DFT results

[PBEsol] SnSiC (space group P3̄m1), [11̄00] axis strained uniaxially by -1.5%: volume = 17.5 Å³/atom
[r²SCAN+SOC] Pb₃SnSe₃Te (space group R3m): volume = 33.6 Å³/atom
[GAM] Ca₂OPo (space group P4/nmm): volume = 25.5 Å³/atom
[PET-OMat-S (machine-learned potential)] Ba-Rh-Zn compound Ba₂Rh₂Zn (space group R3̄m), -1.6% (0001) biaxial strain: volume = 33.4 Å³/atom
[LDA] ScBiSb₂S₆ (space group R3m): volume = 22.5 Å³/atom
[PET-OMAD-S (machine-learned potential)] yttrium silver selenide (YAgSe₂) (space group C2/m): volume = 25.0 Å³/atom
[vdW-DF2] Ta-Nb-Pt compound TaNbPt₂ (space group C2/m), +2.4% (001) biaxial strain: volume = 18.2 Å³/atom
[AM05] strontium calcium oxide (SrCaO₂) (space group P4̄m2): volume = 19.5 Å³/atom
[optB88-vdW] SrSWO₆ (space group P3): volume = 14.4 Å³/atom
[vdW-DF2] BaCsCO₃F (space group P6̄m2): volume = 20.9 Å³/atom
[PBEsol] hafnium rhenium tin sulfide (HfReSn₂S₈) (space group C2/m): volume = 22.3 Å³/atom
[PET-MAD-S 1.6 (machine-learned potential)] ZrCu5P (space group P4/mmm): volume = 14.2 Å³/atom
[r2SCAN] zirconium titanium oxide (Zr₃TiO) (space group Pm3̄m): volume = 17.9 Å³/atom
[r²SCAN+rVV10] Mg-Al compound MgAl₅ (space group P6̄m2): volume = 16.7 Å³/atom
[MS1] silver scandium lead oxide (AgScPbO₄) (space group I4̄): volume = 19.2 Å³/atom
[r²SCAN50] GaBN₂ (space group P4̄m2): volume = 8.2 Å³/atom
[PBEsol] Ag₆P₂O₆SeS (space group R3): volume = 16.6 Å³/atom
[SCAN+rVV10] KPtO6I (space group P312): volume = 15.2 Å³/atom
[PBEsol] La-Y-Ag-Zn compound LaYAgZn (space group F4̄3m): volume = 24.4 Å³/atom
[PBEsol] Nb-Pt-Al compound NbPtAl₂ (space group Cmmm): volume = 15.3 Å³/atom
[r2SCAN] cubic SrCl₂: volume = 28.6 Å³/atom [expt.: volume = 28.23 Å³/atom (diffraction)]
[HSE06] Zn₂Pt₄ScYSr₂ (space group C222): volume = 22.3 Å³/atom
[HISS] gold copper oxide (AuCu₃O₂) (space group P2): volume = 14.1 Å³/atom
[PET-MAD-S 1.6+D3(BJ) (machine-learned potential)] potassium aluminum fluoride (K₂AlF₅) (space group P4/mmm): volume = 15.7 Å³/atom [expt.: volume = 16.45 Å³/atom (diffraction)]
[LDA] WRu2Zn (space group Fm-3m), at 10 GPa: volume = 13.1 Å³/atom
[PBEsol] copper aluminum gallium telluride (Cu₂AlGaTe₄) (space group I4̄): volume = 26.8 Å³/atom
[HSE06] Ba-Sr-Ga-Al compound BaSrGa₂Al₂ (space group P4mm): volume = 26.7 Å³/atom
[r2SCAN] Mn-Ni-Ga compound MnNi₂Ga (space group P4/mmm): volume = 12.1 Å³/atom
[SevenNet-0 (machine-learned potential)] defect chalcopyrite Ga₂MgSe₄: volume = 26.2 Å³/atom
[r2SCAN] Ti-Ir-Al compound TiIrAl (space group P6̄2m): volume = 15.1 Å³/atom
[PET-OMAD-S (machine-learned potential)] Ge₅Si (space group P3̄m1): volume = 22.2 Å³/atom
[LDA] Zr-Ru-Rh compound Zr₂RuRh (space group Fm3̄m): volume = 16.8 Å³/atom